Calculated properties

With r2SCAN, we obtain for C2AS [P2₁2₁2₁] a volume of 12.4 Å³/atom. In the lab, Ca2Al2SiO7 (P-421m) shows a volume of 12.57 Å³/atom (diffraction).
With DD-r²SCANH with spin-orbit coupling, we obtain for luzonite-type In₃GaAs₄ [P-43m] a DD-r2SCANH minimum direct gap minus fundamental gap of 0.00 eV.
With r²SCAN+rVV10, we obtain for a (100)-oriented AgReTe₄ surface [P2₁/c] a work function Φ of 4.81 eV.
Calculations on MgZr₆N₈ [Fm-3m] with PBEsol yield a net magnetic moment μ of 0.00 μ_B/atom.